First-principles data

Task: estimate the r2SCAN+D3(BJ) result for monoclinic CHN5O3 (Cc).
Answer: volume per atom 10.9 Å³/atom
When it is measured, the volume is 11.22 Å³/atom (173 K, diffraction).

Q: What does vdW-DF-C09 give for rhombohedral LuBiO2 (R-3m)?
A: The volume per atom is 17.6 Å³/atom.

Task: estimate the DFT-HSE06 result for monoclinic Y3CoC4 (C2/m).
Answer: volume per atom 14.3 Å³/atom

Q: What does DFT-PBEsol give for orthorhombic LiAgAl2Sn2Se8 (Imm2)?
A: The volume per atom is 23.3 Å³/atom.

Q: What does MACE-MPA-0 (machine-learned potential) give for tetragonal NbMoW2Ru4Co8 (I4mm) (pressurized to 2.5 GPa)?
A: The volume per atom is 12.7 Å³/atom.

Q: What does GFN1-xTB (tight binding) give for tetragonal PbSiGe6 (I-4) ((110)-plane biaxial strain: -2.25%)?
A: The volume per atom is 25.1 Å³/atom.

Q: What does DFT-r2SCAN give for tetragonal ordered InAs0.25Sb0.75 (I-42m)?
A: The volume per atom is 33.5 Å³/atom.

Task: estimate the DFT-r2SCAN result for orthorhombic Sr2La2CuAgO8 (Amm2).
Answer: volume per atom 13.9 Å³/atom

Task: estimate the PET-OMAD-S+D3(BJ) (machine-learned potential) result for monoclinic ordered Ba0.5Ca0.5Se0.5Te0.5 (P21/m) (Pm atomic arrangement with 50% mixed pairs).
Answer: volume per atom 31.5 Å³/atom

Task: estimate the DFT (LDA) result for trigonal NaLiTiF6 (P312).
Answer: volume per atom 10.7 Å³/atom

Task: estimate the r2SCAN+D3(BJ) result for monoclinic ordered Hf0.8Zr0.2S1.6Te0.4 (C2/m) (pressurized to 1 GPa).
Answer: volume per atom 23.7 Å³/atom

Q: What does AM05 give for anti-CdI2-type CW2?
A: The volume per atom is 12.2 Å³/atom.